Formula  Space group  Functional  Result  experiment
monoclinic ScSeO₃Cl  P2₁/m  SevenNet-l3i5 (machine-learned potential)  K0 50 GPa  -
orthorhombic KTaO₃ (KTO)  Cmmm  HSE  volume 13 Å³ per atom  KTaO3 (Pm-3m): volume 12.69 Å³/atom (298 K, diffraction)